Relaxed structures from a DFT study of interstitial Fe in BaTiO3 (R3m)

They can include metastable forms and reference structures, such as a clean host or a free molecule. Learned potentials proposed many of the starting structures, and made any amorphous part.

A periodic cell (Ba12FeO36Ti12, charge -2), relaxed in DD-RSH-CAM with forces of up to 0.15 eV/Å left:
61
Lattice="-5.6797 6.5584 -4.6628 2.8399 8.198 4.6628 5.6797 6.5584 -4.6628" pbc="T T T"
O -2.875 9.803 -6.917
O 2.882 9.801 -6.894
O -1.414 12.256 -6.913
O 1.398 12.262 -6.948
O -0.016 14.648 -6.866
Ti 2.803 8.302 -5.85
Ti 0.065 13.063 -5.889
Ti -2.761 8.172 -5.761
O -2.892 6.636 -4.656
Ba 0.039 6.566 -4.659
O -1.487 8.977 -4.658
O 1.523 8.987 -4.655
O 4.313 9.044 -4.553
O -0.008 11.435 -4.617
Ba 2.862 11.491 -4.644
O 1.37 13.805 -4.648
O 2.82 16.356 -4.607
O 2.865 6.49 -4.539
O 1.382 18.847 -4.545
Ba 0.033 16.033 -4.408
Ti 5.708 9.885 -3.582
Ti 2.845 4.946 -3.487
Ti 0.004 9.864 -3.512
Ti 2.847 14.765 -3.508
Ba 5.711 13.449 -2.567
O -1.328 5.788 -2.277
O 1.435 5.759 -2.254
Ba -2.871 8.222 -2.308
O 0.035 8.194 -2.299
Ba 2.889 8.195 -2.306
Ba -0.031 13.094 -2.286
O 2.872 13.093 -2.259
Ba 2.803 18.021 -2.325
O 7.039 10.626 -2.244
O -1.514 10.679 -2.24
O 1.493 10.711 -2.213
O 4.224 10.673 -2.236
O 1.361 15.562 -2.214
O 4.335 15.639 -2.24
Ti -0.029 6.625 -1.272
Ti -2.785 11.498 -1.174
Ti 2.81 11.508 -1.215
Fe 5.639 11.515 -1.08
O -1.343 7.361 -0.066
Ba 2.839 4.943 0.01
O 1.459 7.444 0.04
Ba 0.008 9.882 0.003
O -1.505 12.245 -0.013
O 1.424 12.309 0.034
O 1.36 2.493 0.114
O 0.009 4.883 0.096
O 4.194 7.353 0.126
O 2.864 9.815 0.087
O 4.25 12.341 0.114
Ti 2.857 8.243 1.136
Ti 0.026 13.119 1.158
Ba 2.893 11.462 2.337
O 2.772 6.511 2.408
O 4.212 8.977 2.377
O 1.435 9.05 2.393
Ba 2.826 8.205 4.647

A periodic cell (Ba12FeO36Ti12, charge -2, net moment 2 μB), relaxed in DD-RSH-CAM with forces of up to 0.13 eV/Å left:
61
Lattice="-5.6797 6.5584 -4.6628 2.8399 8.198 4.6628 5.6797 6.5584 -4.6628" pbc="T T T"
O -2.872 9.782 -6.908
O 2.894 9.798 -6.885
O -1.353 12.28 -6.871
O 1.416 12.255 -6.949
O 0.004 14.647 -6.865
Ti 0.06 13.044 -5.903
Ti 2.794 8.292 -5.809
Ti -2.754 8.188 -5.728
Ba 0.045 6.567 -4.658
O -1.486 8.985 -4.652
O 1.517 8.995 -4.652
O 2.868 6.541 -4.597
O -2.892 6.632 -4.642
O 0.002 11.435 -4.611
Ba 2.86 11.496 -4.644
O 1.401 13.789 -4.628
O 2.846 16.35 -4.606
O 1.423 18.762 -4.65
O 4.308 9.038 -4.55
O -1.489 13.903 -4.529
Ba 0.058 15.898 -4.312
Ti 5.702 9.87 -3.609
Ti -2.818 4.934 -3.476
Ti 0.003 9.87 -3.508
Ti 2.85 14.765 -3.504
Ti 2.844 4.965 -3.44
Ba 5.687 13.57 -2.657
O -1.345 5.789 -2.286
Ba -2.867 8.226 -2.288
O 0.024 8.202 -2.306
Ba 2.896 8.203 -2.291
O -1.51 10.673 -2.254
Ba -0.041 13.08 -2.278
O 2.842 13.084 -2.261
Ba 2.815 18.018 -2.332
O 1.379 5.794 -2.218
O 6.991 10.637 -2.23
O 1.485 10.69 -2.221
O 4.27 10.683 -2.22
O 1.378 15.553 -2.182
O 4.316 15.661 -2.245
Ti -0.026 6.63 -1.298
Ti -2.763 11.523 -1.158
Ti 2.762 11.538 -1.198
Fe 5.649 11.506 -1.069
O -1.37 7.372 -0.071
Ba 2.84 4.963 0.022
O 1.455 7.457 0.027
Ba -0.005 9.901 -0.008
O -1.486 12.255 -0.014
O 1.422 12.299 0.024
O 4.212 12.262 0.002
O 1.372 2.49 0.108
O 0.002 4.871 0.089
O 2.858 9.805 0.084
Ti 2.852 8.266 1.138
Ba 2.888 11.467 2.327
O 2.777 6.499 2.403
O 4.203 8.969 2.385
O 1.445 9.062 2.376
Ba 2.818 8.203 4.641

A periodic cell (Ba12FeO36Ti12, charge +3, net moment 3 μB), relaxed in DD-RSH-CAM with forces of up to 0.11 eV/Å left:
61
Lattice="-5.6797 6.5584 -4.6628 2.8399 8.198 4.6628 5.6797 6.5584 -4.6628" pbc="T T T"
Ba -0.028 9.859 -6.996
O -2.827 9.765 -6.934
O -1.29 12.25 -6.915
O 1.474 12.326 -6.861
O 0.114 14.696 -6.934
O 2.827 9.799 -6.844
Ti 0.149 13.072 -5.934
Ba 2.911 11.443 -4.681
Ba -2.743 11.461 -4.722
Ba -0.002 16.339 -4.714
O -2.848 6.592 -4.586
O -1.335 9.012 -4.577
O -4.24 9.075 -4.608
O 4.404 9.067 -4.603
O 1.4 13.915 -4.567
O 2.7 16.388 -4.592
O 1.442 9.007 -4.531
O 0.081 11.41 -4.541
O 4.135 14.014 -4.523
Ti 0.08 9.794 -3.662
Ti 5.807 9.822 -3.658
Ti 2.763 14.697 -3.611
Ba 3.275 7.951 -2.641
Ba 5.674 13.189 -2.41
O 1.41 5.725 -2.279
O -1.341 5.82 -2.255
Ba -2.761 8.212 -2.333
O 4.212 10.7 -2.262
O 7.087 10.699 -2.307
Ba 0.022 13.033 -2.304
O 2.787 13.048 -2.256
O -1.545 10.729 -2.188
O 1.346 15.57 -2.231
O 4.254 15.614 -2.197
O 0.145 8.266 -2.133
O 1.412 10.502 -2.117
Ti 0.08 6.382 -1.271
Ti -2.949 11.433 -1.311
Ti 2.988 11.519 -1.256
Ti 0.057 16.389 -1.285
Ti 5.681 16.391 -1.291
Fe 1.434 9.004 -1.08
O 0.068 4.956 0.024
O 1.431 7.518 -0.047
O 2.71 9.75 -0.031
O 4.246 12.228 0.04
O 7.033 12.28 0.037
Ba -2.793 14.728 -0.05
Ba 2.87 14.737 -0.029
O 4.211 7.388 0.109
O -1.427 12.443 0.13
O 1.332 12.364 0.125
O 5.689 14.609 0.064
Ba -0.467 10.116 0.288
Ti 5.712 13.023 1.011
Ti 0.019 13.218 1.036
Ti 2.996 8.094 1.213
O 2.776 6.578 2.333
O 4.24 9.008 2.347
Ba 2.801 11.417 2.267
O 1.343 9.05 2.424
